Calculated properties

Task: estimate the PBE result for a neutral vacant Si site in orthorhombic SnGeSi2O8 (Cmmm, No. 65) (24-atom simulation cell).
Answer: avg. 1NN radial relaxation around the defect (+ outward, − inward) 0.164 angstrom and maximum displacement of a host atom from its unrelaxed position 0.298 angstrom

Q: What does PBEsol give for the (010) surface of Si5C2Ge3 (Cm) (7.1 Å film)?
A: The nearest-neighbor distance averaged over all atoms is 2.068 angstrom, the slab thickness d between the centres of the outermost atoms is 7.065 angstrom and the shortest interatomic distance is 1.805 angstrom.

Q: What does PBE give for a neutral vacant Cd site in wurtzite CdS (Cd-rich environment, 36 atoms per supercell)?
A: The formation enthalpy is 4.03 eV.

Task: estimate the rSCAN result for the (100) surface of GaIn2PAs2 (I-4m2) (8.4 Å film).
Answer: E_vac − E_VBM 5.27 eV

Q: What does PBE give for a neutral Al-on-Ga antisite (site 4 of 5) in Ga5AlN4P2 (P3m1) (36-atom cell)?
A: The density of states within about 0.4 eV of the Fermi energy is 0.066 states/eV per atom.

Q: What does WC give for rhombohedral TiBiFe2O6 (R3, No. 146) (remark: not the ground state; doubtful)?
A: The density of states within about 0.4 eV of the Fermi energy is 0.482 states/eV per atom and the spin polarization around the Fermi energy is -77.07 %.

Q: What does r2SCAN give for monoclinic NiPd3Ge2Si2 (Pm, No. 6) (remark: doubtful: it includes the strain energy of another functional's geometry)?
A: The Ni2GeSi–Pd2GeSi mixing energy (Pmc21 endmembers as reference) is 20.80 meV/atom.

Task: estimate the r2SCAN result for a Pb dopant on an Al site (next to 8 Al and 4 Mg) in orthorhombic MgAl3 (Cmmm, No. 65) (1 in every 24 substituted) (remark: doubtful: it includes the strain energy of another functional's geometry).
Answer: substitutional energy 0.93 eV

Task: estimate the LDA result for monoclinic HfTa2Mo2WC6 (Pm, No. 6).
Answer: density of states within about 0.4 eV of the Fermi energy 0.393 states/eV per atom

Q: What does r2SCAN give for a rhombohedral In2NAs(11-20) slab (R3m, No. 160) (5.8 Å thick layer)?
A: The E_vac − E_VBM is 4.99 eV.

Q: What does MACE-MPA-0 (machine-learned potential) give for rhombohedral Na2TaAsO6 (R-3, No. 148)?
A: The C44 is 26.33 GPa.

Task: estimate the PBE result for a neutral vacant Te site (next to 3 Re) in rhombohedral NbRe3S4Te4 (R3m, No. 160) (24-site supercell, all Δμ = 0 relative to the elemental phases).
Answer: formation enthalpy 2.59 eV

Task: estimate the PBE result for tetragonal CeRu2Si2 (I4/mmm, No. 139) (remark: doubtful: it includes the strain energy of another functional's geometry).
Answer: ΔEf -0.85 eV atom⁻¹

Task: estimate the PBE result for a Cl dopant on a Se site in a sheet of ZrSnS2Se2 (dopant: Cl, 25%) (remark: doubtful).
Answer: density of states within about 0.4 eV of the Fermi energy 0.186 states/eV per atom

Q: What does r2SCAN+rVV10 give for a hexagonal FePd(10-10) slab (P6_3/mmc, No. 194) (7.0 Å thick layer)?
A: The theoretical band gap is 0.00 eV.

Task: estimate the MACE-MPA-0 (machine-learned potential) result for a neutral O vacancy in BNbO4 (I41/amd) (36-atom cell, from the pure elements).
Answer: formation enthalpy 4.76 eV

Q: What does PET-OMat-S (machine-learned potential) give for scheelite ZrGeO4?
A: The atomic volume is 10.8 Å³/atom.
In experiments on ZrGeO4 (I41/a), the volume is 10.41 Å³/atom (diffraction).

Task: estimate the LDA result for a rhombohedral CsICl2(11-20) slab (R-3m, No. 166) (12.0 Å thick layer).
Answer: electron affinity χ 3.90 eV

Task: estimate the PW91 result for a monoclinic TiSiN2O(010) slab (Cc, No. 9) (11.6 Å thick layer) (remark: doubtful: it includes the strain energy of another functional's geometry).
Answer: surface energy γ 1.60 J/m2

Q: What does PBEsol give for the (100) surface of Si3C2Ge (Imm2) (9.4 Å film)?
A: The surface energy γ is 1.55 J/m2.

Q: What does PBE give for a FeSi-type OsSi(001) slab (12.0 Å thick layer)?
A: The surface energy γ is 2.68 J/m2.

Task: estimate the PBEsol result for a tetragonal KAg2SbTe4(100) slab (I-42m, No. 121) (14.6 Å thick layer).
Answer: nearest-neighbor distance averaged over all atoms 2.795 angstrom, slab thickness d between the centres of the outermost atoms 13.94 angstrom and shortest interatomic distance 2.657 angstrom

Task: estimate the PBE result for a cubic AlFe2Si(110) slab (Fm-3m, No. 225) (3.9 Å thick layer) (remark: doubtful).
Answer: vacuum work function 4.84 eV

Q: What does PW91 give for cubic SiGe7 (P-43m, No. 215) (remark: doubtful: it includes the strain energy of another functional's geometry)?
A: The mixing energy relative to Si and Ge in the Fd-3m structure is 9.491 meV/atom.